monoclinic LiTlBr4 (space group P21/c, No. 14) | r2SCAN+rVV10 | average volume per atom: 29.5 Å³/atom
orthorhombic Sc17InTe9S18 (space group Imm2, No. 44) | HSEsol | net magnetic moment μ: 0.00 μB per atom
tetragonal Co4Ga3Al (space group I4/mmm, No. 139) | r2SCAN meta-GGA | compression modulus: 185 GPa
hexagonal Hf2In (space group P63/mmc, No. 194) | r2SCAN meta-GGA | average volume per atom: 21.6 Å³/atom
monoclinic La7Cu8GaO16 (space group C2/m, No. 12) | r2SCANh | calculated energy gap: 3.30 eV
hexagonal TiMo2In2C2 (space group P63/mmc, No. 194) | GGA-PBEsol | net magnetic moment μ: 0.00 μB per atom
monoclinic RbKCu2Te2 (space group Cm, No. 8) | HSE06 with spin-orbit coupling | calculated energy gap: 1.24 eV
Ba4Nb2O9 (space group P2/c), (011) surface | r2SCAN meta-GGA | surface energy σ: 0.63 J/m²
Zr8C7Sb2 (space group P-3m1), (0001) surface | r2SCAN meta-GGA | electron work function: 4.98 eV
rhombohedral Gd12CuIn3O24 (space group R-3, No. 148) | r2SCAN meta-GGA (remark: the magnetic order is undecided) | maximum on-site magnetic moment: 6.85 μ_B | volume magnetization μ0M: 0.04 T | ferromagnetic stabilization energy relative to the lowest competing magnetic order: -6 meV per magnetic atom
monoclinic SrCaMg4N4 (space group C2/m, No. 12) | HSE06 hybrid DFT | formation energy per atom: -0.75 eV per atom
orthorhombic cadmium silicon arsenide (CdSiAs2) (space group Pna21, No. 33), start: r²SCAN | GW (G0W0@r2SCAN) | calculated energy gap: 1.63 eV; vs measured: CdSiAs2 (I-42d): band gap 1.6 eV
tetragonal BeB2O4 (space group I-42d, No. 122) | r2SCAN meta-GGA | mass per unit volume: 3.42 g/cc | energy above the convex hull of competing phases: 124 meV/atom | cohesive energy Ec: 6.47 eV per atom
Ti2O3F2 (space group Cmmm), (110) surface | r2SCAN meta-GGA | surface energy σ: 0.63 J/m²
SrY4Si3O13 (space group P-6) | r2SCAN meta-GGA | compression modulus: 142 GPa
orthorhombic Be2InAsTe2 (space group Cmc21, No. 36) | r2SCAN+rVV10 | formation energy per atom: -0.41 eV per atom